Calculated properties

Compound, Symmetry, Theory, Result, experiment
orthorhombic ZnPd2Cr, No. 69, MACE-MPA-0 (machine-learned potential), "Hill-averaged shear modulus G_H 64.18 GPa; polycrystalline Young's modulus (Hill) 167.9 GPa; highest phonon frequency at q = 0 for the cell used in the calculation 217.8 cm⁻¹; polycrystalline Poisson's ratio ν (Hill average) 0.308; polycrystalline P-wave velocity 5.012 km s⁻¹; speed of sound (shear waves, polycrystal) 2.640 km s⁻¹", -
rhombohedral V2ZnCa3O8, No. 166, PET-OMat-S (machine-learned potential), highest phonon frequency at q = 0 for the cell used in the calculation 673.0 cm⁻¹, -
hexagonal Cu2Ni3Y, No. 191, BEEF-vdW, mean atomic volume 14.3 Å³/atom, -
hexagonal WNb4CN4, No. 187, PBEsol, "second-order elastic constant C33 786.5 GPa; second-order elastic constant C44 199.9 GPa; polycrystalline Poisson's ratio ν (Hill average) 0.237; polycrystalline P-wave velocity 8.026 km s⁻¹; speed of sound (shear waves, polycrystal) 4.711 km s⁻¹; Debye temperature derived from elastic moduli 707.0 K", -
orthorhombic ZnFeRuY2, No. 44, r²SCAN, crystal density 6.724 g/cm3; mean nearest-neighbor separation 2.657 Å; unit-cell parameter a 4.240 Å; unit cell dimension b 8.513 Å; c lattice constant 5.475 Å; mean Fe-site bond distance (CN = 10) 2.859 Å, -
rhombohedral ZnK4Sb2, No. 166, r2SCAN+D3(BJ), "direction-averaged optical dielectric constant 4.689; n_avg (long-wavelength limit, mean over directions) 2.165", -
rhombohedral Au2Mo3V3, No. 155, PBEsol+DMFT, long-time d-shell moment in the paramagnet (maximum over sites) 0.542 Bohr magnetons; max. instantaneous d moment 1.952 Bohr magnetons; mass enhancement factor 1.456, -
In3Al2P5, I-4m2, HSE06, theoretical minimum direct band gap 2.078 eV, "In3Al2P5 (alloy, P63mc): band gap 2.23 eV (nanostructure, 300 K, photoluminescence)"